First-principles data

r2SCAN meta-GGA run on NOP in P32 finished: mean atomic volume = 11.2 Å3/atom
r2SCAN meta-GGA run on O4PSb in C2/c finished: E_f = -1.90 eV/atom
r²SCAN+rVV10 run on CsSnBr3 in P4/mbm finished: E_f = -1.35 eV/atom
r²SCAN+rVV10 run on VO(AsO4) in C2 finished: mean atomic volume = 11.5 Å3/atom; vs expt.: VO(AsO4) (P21/c): volume 11.92 Å³/atom (298 K, diffraction)
r²SCAN+rVV10 run on As2Cs3Lu in Pccm, (010) surface plane finished: γ_surf = 0.24 J m-2
r2SCAN meta-GGA run on SrTaAsS in P63mc, (10-10) surface finished: γ_surf = 0.76 J m-2
HSE06 with charge correction, band edges from PBE+U corrected to HSE06 run on strontium in a 1000 nm thick film of Ga21In15N36 with a doping level of 1×10^18 cm^-3 finished: defect level above the VBM = 0.7781 eV
DFT (PBEsol) run on HoIrRhSi2 in P4/nmm finished: E_f = -1.15 eV/atom
r2SCAN meta-GGA run on B4O7Sr in Pmn21, neutral vacancy on the B sublattice, B-rich finished: ΔE_f = 9.70 eV
r²SCAN+rVV10 run on LiGaO2 in Pna21, (010) surface finished: E_vac − E_VBM (semilocal DFT) = 7.21 eV, χ (semilocal DFT) = 3.26 eV
HSE06 hybrid DFT run on Bi2O2Te in I4/mmm finished: calculated E_gap = 0.30 eV
HSE06 hybrid DFT run on Cu2O2Sr in I41/amd finished: calculated E_gap = 3.19 eV; vs expt.: band gap 3.2 eV (p-type)
r2SCAN meta-GGA run on RhSnTe2 in R-3m finished: mean atomic volume = 24.9 Å3/atom
an optimally tuned hybrid (PBE-based, with a spin-orbit correction) run on BeAu2I4 in I41/a finished: excess of the minimum direct energy gap over E_g as predicted by the optimally tuned hybrid = 0.00 eV
r2SCAN meta-GGA run on CKO3Tl in C2/c finished: donor level depth E_C − E_D (hydrogenic model) = 144.63 meV, effective Bohr radius of a hydrogenic donor = 4.4 Å, static relative permittivity ε_r screening a point charge = 13.7
r2SCAN meta-GGA run on Ge2Ir2K in I4/mmm, (001) surface plane finished: WF = 1.69 eV
r2SCAN meta-GGA run on Hf2ON2 in Iba2, Sc on Hf's site finished: defect electron-phonon coupling strength (Huang-Rhys S) = 8.2
r2SCAN meta-GGA run on BaPtSi3 in I4mm, (110) surface finished: WF = 3.43 eV
r2SCAN meta-GGA run on LiO12P3Ti2 in R-3c finished: electron self-trapping energy = 0.70 eV, electron polaron level depth (E_CBM − ε_pol) = 1.58 eV, depth of the self-trapped electron level on Ti = 1.58 eV
r2SCAN meta-GGA run on BaSbO3 in Fm-3m finished: E_f = -2.20 eV/atom
LDA against the same mixture run on Al12Pd in Cmmm, compare: mixture finished: E(compound) − E(competing-phase mixture) in DFT-LDA = 37 meV atom⁻¹
r²SCAN+rVV10 run on B6Cs2O12Th in R-3, (0001) surface plane finished: γ_surf = 0.23 J m-2
PET-MAD, on a structure that it relaxed and DFT didn't run on Os2PtW2 in Cmcm, (001) surface plane finished: MLIP adsorption energy E_ads of H at the MLIP-relaxed geometry = -0.64 eV, MLIP adsorption energy E_ads of N at the MLIP-relaxed geometry = -1.28 eV, adsorption energy of H relative to that of N from a machine-learned potential (structures relaxed with the same potential) = 0.64 eV
r2SCAN meta-GGA run on AlO8ReW in P2/m finished: E_f = -2.27 eV/atom